DFT results

| compound | symmetry | case | measured | theory | calculated band gap [eV] |
|---|---|---|---|---|---|
| TiGaAl intermetallic | P-6m2 | - | - | MS1 | 0.00 |
| Co2Zn2Ge (cobalt zinc germanide) | P-3m1 | - | - | HSE12 | 0.00 |
| Ga2 N1 P1 | Pmm2 | - | - | HSE06 | 0.22 |
| Cs3RbNa2As2 | P3m1 | - | - | SG4 | 0.27 |
| ε-InSe | - | -2% uniaxial strain along [0001] | unstrained InSe (P-6m2): band gap 1.31 eV (4 K, near-band-edge photoluminescence peak) | M06-HF | 5.72 |
| TaWGe2Si2 | Cmmm | - | - | HISS | 0.00 |
| Pt3Rh intermetallic | Pm-3m | - | - | rSCAN | 0.00 |
| In2Se | C2/m | - | - | HSEsol | 0.00 |
| NaLiBe2As2 | P-3m1 | - | - | HSE12s | 2.05 |
| Y3RhAl3Ge2 (yttrium rhodium aluminum germanide) | P-62m | - | - | r2SCAN | 0.00 |
| Bi1 Ge1 Se1 Te2 | C2 | - | - | HSE06+D3(BJ) | 0.80 |
| B5N3As2 | Imm2 | - | - | LDA | 0.00 |
| Hg6 Se5 Te1 | P3m1 | on the lattice of Cd6Se5Te | - | r²SCAN+rVV10 | 0.00 |
| La2GaAl2Ge (lanthanum gallium aluminum germanide) | P-6m2 | +1% biaxial strain in the (0001) plane, other dimensions held | - | r²SCAN+SOC | 0.00 |
| InPd intermetallic | P63/mmc | on the lattice of InCu | unstrained InPd (B2, Pm-3m): band gap 0 eV (a metal, no gap) | WC | 0.00 |
| S1 Sn4 Sr2 Te5 | C2/m | - | - | DD-RSH-CAM | 0.76 |